Calculations on FeAgO4 (space group I-4, tetragonal) (+1.6% biaxial strain in the (100) plane) with MACE-MPA-0 (machine-learned potential) yield a volume per atom of 16.5 Å3/atom.
Calculations on NbIr3Ga2 (space group P4/mmm, tetragonal) (at 5 GPa) with optB88-vdW yield a volume per atom of 14.6 Å3/atom.
With HISS, we obtain for CuCo5 (space group Cmmm, orthorhombic) a volume per atom of 12.2 Å3/atom.
Calculations on TlNO2 (thallium(I) nitrite) (space group P3121, trigonal) (-2.4% biaxial strain in the (0001) plane) with MACE-MPA-0 (machine-learned potential) yield a volume per atom of 17.5 Å3/atom.
Calculations on Zr4CuZnGa2 (space group R-3m, rhombohedral) with PET-OMat-S (machine-learned potential) yield a volume per atom of 18.5 Å3/atom.
With PBEsol, we obtain for Ni6HfGe4 (space group P-6m2, hexagonal) a volume per atom of 12.8 Å3/atom.
Calculations on Ti2Ag (space group I4/mmm) (+1.5% uniaxial strain along [100]) with EAM (force field) yield a volume per atom of 18.0 Å3/atom.
Calculations on Zr3Ti3Sn2Si (space group P-62m) with PBEsol yield a volume per atom of 19.3 Å3/atom.
When LiTaO3 (R3c) is measured, the volume is 10.56 Å³/atom (diffraction). With SevenNet-l3i5 (machine-learned potential), we obtain for paraelectric lithium tantalate a volume per atom of 11.0 Å3/atom.
With PBEsol, we obtain for ordered In0.5Al0.5P (space group P3m1, trigonal) a volume per atom of 22.8 Å3/atom.
With PBEsol, we obtain for V4GaSi (space group P4/mmm) a volume per atom of 13.2 Å3/atom.
With PBEsol, we obtain for CuGaTeS (space group Cc, monoclinic) (+2% biaxial strain in the (001) plane) a volume per atom of 22.5 Å3/atom.